orthorhombic Re4SiV3 in #47
functional: r2SCAN
calculated E_gap: 0.0 eV

monoclinic CoFe10Pd in #12
functional: LDA
mean density of states in a window of roughly ±0.4 eV centred on EF: 0.849 states/eV per atom
spin polarisation near the Fermi level: -21.91 %
max. atomic spin moment ms: 2.701 μB

trigonal CInNbV in #164
functional: HSE06
remark: without LO-TO splitting
highest-frequency Γ mode without LO–TO splitting: 684 cm-1

β-BMn
functional: LDA
mean density of states in a window of roughly ±0.2 eV centred on EF: 0.764 states/eV per atom
spin polarisation near the Fermi level: 33.66 %
max. atomic spin moment ms: 1.728 μB

orthorhombic CCr2P4Ti2Zr in #44
functional: r2SCAN
volume: 15 Å³/atom

monoclinic Al2BIn2P5 in #8, +2.4% biaxial strain in the (010) plane
functional: HSE06
cell parameter a: 12.93 Å
lattice parameter b: 3.762 Å
c: 9.735 Å
mass density: 3.571 g/cm³
mean nearest-neighbor separation: 2.278 Å
minimum distance from B to its nearest neighbors: 2.017 Å

Cd4SnSiO8 in P2/m
functional: optB88-vdW
volume: 12 Å³/atom

tetragonal InMnRh2 in #123, -2% biaxial strain in the (001) plane
functional: r2SCAN
mean density of states in a window of roughly ±0.2 eV centred on EF: 0.435 states/eV per atom
average electron speed at the Fermi level: 4.039 10⁵ m/s
spin polarisation near the Fermi level: 50.11 %
max. atomic spin moment ms: 3.989 μB
strain energy per atom: 9.386 meV atom⁻¹
average in-plane normal stress (+ tensile, − compressive): -4.925 GPa

trigonal In3S2Te in #164
functional: HSE06+D3(BJ)
calculated E_gap: 0.0 eV

rhombohedral Mg7S5Se2 in #166, -2.4% biaxial strain in the (0001) plane, other dimensions held
functional: PBEsol
calculated lowest direct band-gap energy E_dir: 2.884 eV

rhombohedral Cd3PbS3Se in #160, at 2 GPa
functional: PET-OMAD-S (machine-learned potential)
volume: 27 Å³/atom

tetragonal Al2Ru in #139, -0.5% uniaxial strain along [001]
functional: HSE06
strain energy per atom: 0.066 meV atom⁻¹
uniaxial stress (tension positive): -1.223 GPa

orthorhombic Al2Co3Cu3 in #38, -0.75% biaxial strain in the (001) plane
functional: MACE-MPA-0 (machine-learned potential)
strain energy per atom: 1.028 meV atom⁻¹
average in-plane normal stress (+ tensile, − compressive): -1.891 GPa

triclinic C14H12O8S4 in #2, +2.4% uniaxial strain along [100]
functional: PET-OMat-S+D3(BJ) (machine-learned potential)
volume: 11 Å³/atom
experimental value: unstrained C14H12O8S4 (P-1): volume 11.43 Å³/atom (100 K, diffraction)

tetragonal CoTi8Zn3 in #123, +4.5% shear strain between [110] and [001]
functional: r2SCAN
mean density of states in a window of roughly ±0.4 eV centred on EF: 0.761 states/eV per atom
spin polarisation near the Fermi level: 1.73 %
max. atomic spin moment ms: 1.202 μB
strain energy per atom: 11.17 meV atom⁻¹
shear stress component: 5.045 GPa

Ag2CdSnSTe3 in P1
functional: r2SCAN
volume: 31 Å³/atom